Computed values

Cs2AgGaCl6 [P-3m1]; DFT (LDA); volume 26 Å³ per atom
β-tin-type InSb [I-4m2]; DFT (r2SCAN); volume 28 Å³ per atom; vs measured: InSb (F-43m): volume 33.85 Å³/atom (diffraction)
GaLa₃Sc₂Te₉ [P31m]; PBE+D3(BJ); volume 37 Å³ per atom
SSeW [P6̄m2]; PBE+D3(BJ); volume 19 Å³ per atom
AlF₄Rb [P4/mbm]; DFT-PBEsol; volume 14 Å³ per atom; vs measured: volume 13.75 Å³/atom (diffraction)
ordered In₀.₅Al₀.₅N [P3m1]; DFT-PBEsol; volume 13 Å³ per atom
NW [P6₃mc]; DFT-PBE; volume 12 Å³ per atom; vs measured: NW (P-6m2): volume 10.23 Å³/atom (diffraction)
ordered Zn₀.₅Cd₀.₅Se [P4̄m2]; PET-OMAD-S (machine-learned potential); volume 25 Å³ per atom
Cu7Ni5Al4 [P-43m]; DFT-PBE; volume 12 Å³ per atom
Pb2CGe [R3m]; PET-OMat-S (machine-learned potential); volume 26 Å³ per atom
CoCu₃Sn₄ [P3̄m1]; DFT-PBEsol; volume 18 Å³ per atom
AgMg₂ [I4/mmm]; DFT-PBEsol; volume 19 Å³ per atom
rhombohedral I₃Sb [R3̄]; PBE+D3(BJ); volume 40 Å³ per atom; vs measured: volume 42.20 Å³/atom (diffraction)
B2 RuTi; DFT-PBE; volume 15 Å³ per atom; vs measured: volume 14.42 Å³/atom (diffraction)
MnP-type PdSi [Pnma]; MACE-MPA-0 (machine-learned potential); volume 15 Å³ per atom; vs measured: volume 14.51 Å³/atom (diffraction)
AuCu2AsSe4 [P-42m]; DFT-PBE; volume 24 Å³ per atom
delta-Cl₂Zn; MACE-MPA-0 (machine-learned potential); volume 29 Å³ per atom; vs measured: Cl2Zn (P21/c): volume 25.33 Å³/atom (diffraction)
H₆K₂O₆Sn [R3̄]; DFT (LDA); volume 10 Å³ per atom; vs measured: volume 10.55 Å³/atom (diffraction)
As₂Mn₂Sr [P3̄m1]; SevenNet-0 (machine-learned potential) (remark: not the ground state); volume 21 Å³ per atom
ordered Zn₀.₅Cd₀.₅Al₂O₄ [F4̄3m]; MACE-MPA-0+D3(BJ) (machine-learned potential); volume 10 Å³ per atom
SrMgF4 [P4/mmm]; PET-MAD-S 1.6 (machine-learned potential); volume 13 Å³ per atom; vs measured: SrMgF4 (P21): volume 13.31 Å³/atom (298 K, diffraction)
rock salt CaTe [Fm3̄m]; PET-MAD-S 1.6 (machine-learned potential); volume 33 Å³ per atom; vs measured: volume 31.93 Å³/atom (diffraction)
NaCl-type LuSe; DFT-PBEsol; volume 21 Å³ per atom; vs measured: volume 21.67 Å³/atom (diffraction)
Mn₂Zr Laves phase; PET-OMat-S (machine-learned potential); volume 14 Å³ per atom